Simulation summary

K2LiVS4 (Fddd, orthorhombic), (001)-plane biaxial strain: +2% | HSE06 | calculated energy band gap: 2.7 eV
MoVSe4 (Cmmm) | MACE-MPA-0 (machine-learned potential) | E_form: -0.4 eV atom⁻¹
Hg4S2SeTe (P3m1, trigonal), -3% biaxial strain in (11-20), no Poisson relaxation | PET-OMat-S (machine-learned potential) | strain energy: 17.28 meV per atom | average in-plane stress (tensile positive): -3.189 GPa
MgZnSSe (R3m, rhombohedral) | HSE06@PBE | calculated minimum direct band gap: 2.989 eV
Heusler CrFe2Al | SCAN | net spin moment: 0.2 μ_B/atom [measured: saturation moment per atom = 0.3952 μB (2 K, SQUID)]
Cd3HgS4 (P3m1), +2% uniaxial strain along [11-20], other dimensions held | PBEsol | calculated minimum direct band gap: 0.447 eV
tin monophosphide (SnP) (Fm-3m, cubic), using the SnAs cell parameters | LDA | density of states within about 0.2 eV of the Fermi energy: 0.335 states/eV per atom | average Fermi velocity: 13.61 10⁵ m/s
WHfSe4 (P3m1, trigonal) | r2SCAN | density of states within about 0.2 eV of the Fermi energy: 0.268 states/eV per atom
tetrabromogermane (GeBr4) (P-43m, cubic), (001)-plane biaxial strain: +3% | SevenNet-0+D3(BJ) (machine-learned potential) | volume per atom: 38 Å³/atom [measured: unstrained GeBr4 (P21/c): volume = 34.68 Å³/atom (93 K, diffraction)]
hcp lutecium, uniaxial strain ∥ [0001]: -2.25% | PET-OMAD-S (machine-learned potential) | lowest optical-branch frequency at the BZ center (negative for an imaginary mode): 68.14 cm^-1
α-cobaltous sulfate, in the ferromagnetic phase | PBE+U | net spin moment: 0.5 μ_B/atom
orthorhombic GeS (Pnma), -2% uniaxial strain along [001] | LDA | CBM effective mass: 0.19 m_e
TaPtAl2 (Pmc2_1, orthorhombic), uniaxial strain ∥ [001]: -2% | PBEsol | calculated energy band gap: 0.0 eV
GeSiO4 (Cm, monoclinic), Cm atomic arrangement with 50% mixed pairs | PBEsol+D3 (remark: doubtful: it includes the strain energy of another functional's geometry) | E_form: -2.1 eV atom⁻¹
SMoO6 (P4/n) | PET-MAD-S 1.6 (machine-learned potential) | volume per atom: 12 Å³/atom [measured: SMoO6 (C2/c): volume = 14.02 Å³/atom (diffraction)]
GaB2N2P (P3m1, trigonal), using the AlB2N2P cell parameters | r2SCAN | compression modulus: 243 GPa
MoReS2Se2 (P3m1, trigonal) | PBE+D3(BJ) | mass density: 7.675 g cm⁻³ | mean nearest-neighbour (NN) spacing: 2.438 Å | a: 3.185 Å | unit-cell parameter c: 12.42 Å | ⟨d_NN⟩ (Mo site, 6-fold coordination): 2.461 Å
Pb2ZrSnO6 (I4/m), at 16 GPa | LDA | volume per atom: 13 Å³/atom
GeSi5 (I-4m2, tetragonal), (001)-plane biaxial strain: -1.5% | GFN1-xTB (tight binding) | strain energy: 4.155 meV per atom | average in-plane stress (tensile positive): -2.014 GPa
YHF (F-43m, cubic), P = 12 GPa | MACE-MPA-0 (machine-learned potential) (remark: without LO-TO splitting) | highest-frequency Γ mode without LO–TO splitting: 990 cm^-1
Cr2CN (P4/mmm, tetragonal) | SevenNet-l3i5 (machine-learned potential) (remark: not the ground state) | shear modulus (VRH average): 59.73 GPa | VRH-averaged elastic modulus E: 167.4 GPa | elastic tensor component C11: 366.8 GPa | elastic tensor component C12: 284.7 GPa | elastic tensor component C13: 196.0 GPa | elastic tensor component C33: 451.4 GPa
ScCu3In2O6 (C2/m) | MACE-MPA-0 (machine-learned potential) | volume per atom: 14 Å³/atom
Cd3In2GeO8 (Cm, monoclinic) | MACE-MPA-0 (machine-learned potential) | lowest optical-branch frequency at the BZ center (negative for an imaginary mode): -94.47 cm^-1
bcc elemental lithium | r2SCAN | volume per atom: 21 Å³/atom [measured: volume = 21.61 Å³/atom (293 K, diffraction)]